Simulation summary

| Compound | Symmetry | Case | Functional | Remark | Result | experiment |
|---|---|---|---|---|---|---|
| tetragonal Ba$_2$TaO$_4$ | I4/mmm, tetragonal | - | DFT (LDA) | doubtful: it includes the strain energy of another functional's geometry | formation energy -3.22 eV/atom | - |
| hexagonal Ir$_2$Te | P6$_3$/mmc, hexagonal | - | DFT-r2SCAN | - | volume 18.6 Å³/atom | - |
| BaIn2B2O7 | Cmcm | on the lattice of BaGa2B2O7 | r2SCAN-L | doubtful | hole mass (harmonic mean over directions) 3.009 m_e | - |
| trigonal CaSnSeO$_6$ | P312, trigonal | - | SevenNet-l3i5 (machine-learned potential) | - | volume 13.2 Å³/atom | - |
| orthorhombic ordered Fe$_5$Al$_{0.5}$Ga$_{2.5}$ | Immm, orthorhombic | - | PET-OMat-S (machine-learned potential) | - | bulk modulus 118 GPa | - |
| monoclinic Ba$_2$Ir$_2$Al$_7$Cd | P2/m, monoclinic | - | DFT-r2SCAN | - | volume 22.4 Å³/atom | - |
| tetragonal SrPbMo$_2$O$_8$ | I-4, tetragonal | using the CaPbMo$_2$O$_8$ cell parameters | DFT-PBEsol | - | hole mass (harmonic mean over directions) 1.664 m_e | - |
| trigonal Ag$_2$Fe$_2$TiSe$_6$ | P-31m, trigonal | - | DFT-r2SCAN | - | calculated band gap 0.00 eV | - |
| cubic BeZn$_3$Se$_4$ | P-43m, cubic | - | DFT-HSE06 | - | calculated band gap 2.92 eV | - |
| Ag4Ge2S4TeSe | Cm | - | evGW0@r2SCAN | - | calculated smallest direct gap 1.394 eV | - |
| hexagonal Zr$_4$C$_2$AsSe | P-6m2, hexagonal | using the Ti$_4$C$_2$AsSe cell parameters | DFT-HSE06 | - | density of states within about 0.2 eV of the Fermi level 0.268 states/eV per atom | - |
| rhombohedral Rh$_2$Pd$_3$ | R-3m, rhombohedral | - | DFT-r2SCAN | - | density of states within about 0.2 eV of the Fermi level 1.677 states/eV per atom | - |
| triclinic C$_{38}$H$_{40}$Cl$_6$N$_6$O$_2$S$_2$ | P-1, triclinic | 0.5 GPa | r2SCAN+D3(BJ) | - | volume 10.2 Å³/atom | C38H40Cl6N6O2S2 (P-1) at ambient pressure: volume 11.05 Å³/atom (173 K, diffraction) |
| orthorhombic CuIrAl$_{10}$ | Pmmm, orthorhombic | +6.75% shear deformation between [010] and [001] | DFT (LDA) | - | density of states within about 0.4 eV of the Fermi level 0.340 states/eV per atom | - |
| monoclinic Rh$_2$Pt$_4$In$_7$Sn | Pm, monoclinic | uniaxially strained by +0.8% along [100] | HSE12 | - | calculated band gap 0.00 eV | - |
| orthorhombic ordered Cs$_{0.2}$Na$_{0.8}$Cl | Immm, orthorhombic | - | DFT-HSE06 | - | volume 27.5 Å³/atom | - |
| orthorhombic ordered In$_{0.5}$Ga$_{0.5}$P$_{0.25}$As$_{0.75}$ | Cmm2, orthorhombic | - | DFT-PBEsol | - | volume 24.6 Å³/atom | - |
| cubic TaRuFeAl | F-43m, cubic | - | MACE-MPA-0 (machine-learned potential) | - | bulk modulus 264 GPa | - |
| Cu3AgAl4O8 | R-3m | - | r2SCAN+D4 | - | volume 10.1 Å³/atom | - |
| monoclinic Mg$_2$SnCdSe$_4$ | C2/m, monoclinic | +1.5% (010) biaxial strain, out-of-plane dimension fixed | GW (G0W0 from PBEsol) | - | calculated band gap 0.76 eV | - |
| monoclinic ordered FeCu$_2$Se$_{0.5}$S$_{1.5}$ | Cm, monoclinic | - | DFT-HSE06 | doubtful: the run may have ended in a false, metastable or unconverged electronic or spin state | density of states within about 0.2 eV of the Fermi level 0.231 states/eV per atom | - |
| Y3Au4As4 | Immm | - | DFT-HSE06 | - | formation energy -0.74 eV/atom | - |
| orthorhombic ordered Zn$_{0.5}$Hg$_{0.5}$S$_{0.25}$Se$_{0.5}$Te$_{0.25}$ | Amm2, orthorhombic | using the Zn$_2$Cd$_2$SSe$_2$Te cell parameters | B1WC | doubtful: the run may have ended in a false, metastable or unconverged electronic or spin state | onset of strong absorption (10 per μm) 2.010 eV; reflectance at 589 nm 30.60 %; refractive index at 589 nm 3.361; extinction coefficient at 589 nm 0.595; refractive index at 193 nm 2.008; extinction coefficient at 193 nm 1.728 | - |
| hexagonal BaCo$_2$Si | P6$_3$/mmc, hexagonal | under biaxial strain of -1.2% in the (0001) plane | DFT-r2SCAN | - | density of states within about 0.2 eV of the Fermi level 0.376 states/eV per atom; spin polarisation near the Fermi level 12.03 %; largest spin moment on one atom 1.684 μB | - |